Compound	Symmetry	System	Method	Remark	Result	lab value
Ag16In15SbSe16S16	C2	(20-3) surface	r2SCAN	-	surface energy 0.37 J/m2	-
Sr₃Ga₂As₄	C2/c, #15	temperature: 300	r2SCAN	-	lattice thermal conductivity along c at 300 K by the Boltzmann equation in r2SCAN 1.36 W/(m K)	-
langasite-type CTGS	-	-	r2SCAN	-	electronic permittivity 3.28; lowest optical vibration at Γ 52 cm⁻¹; highest vibration at Γ, with the longitudinal shift 1038 cm⁻¹	-
Na₈Tl₇Ni₈(BF₄)F₄₄	P1, #1	-	HSE06	-	theoretical band gap 3.39 eV	-
1T'-tantalum ditelluride	-	-	r²SCAN+rVV10	-	volume 26.8 Å³/atom	volume = 26.32 Å³/atom (diffraction)
Cd2TeSe	P-4m2	(112) surface	the study of adsorption in HSE06+D4 (starting from r²SCAN+rVV10's structures)	-	adsorption energy of O by HSE06+D4 2.32 eV; adsorption energy of S by HSE06+D4 0.65 eV; adsorption energy of O less that of S by HSE06+D4 1.674 eV	-
AgZn₂InTe₄	I4̄, #82	-	r²SCAN+rVV10	-	volume 30.7 Å³/atom	-
MoAl₃₁Bi₁₆P₁₆	C2, #5	-	r²SCAN+rVV10	-	density 4.88 g/cm³; energy above competing phases 135 meV/atom; cohesive energy 3.68 eV/atom	-
ScAsO₃	R3m, #160	-	HSE06	-	theoretical band gap 5.66 eV	-
Na₃MoN₃	Cc, #9	-	r2SCAN	-	shear modulus 30 GPa; Young's modulus 76 GPa	-
Er2HfS5	Pnma	-	HSE06 with spin-orbit coupling where it matters, averaged at 300 K, over all directions	without spin-orbit coupling	mean hole mass in HSE06 0.73 mₑ	-
YMgIn	P6̄2m, #189	-	r2SCAN	-	volume 25.4 Å³/atom	-
Zr₃Sb	Cmcm, #63	-	r²SCAN+rVV10	-	formation energy -0.54 eV/atom	-
NbFeGe	P6̄2m, #189	-	r2SCAN	-	volume 14.7 Å³/atom	-
Rb₃OI	P6₃/mmc, #194	-	r²SCAN+rVV10	-	volume 34.2 Å³/atom	-
molybdenum tetraboride(110)	Immm, #71	-	r²SCAN+rVV10	-	surface energy 2.39 J/m2	-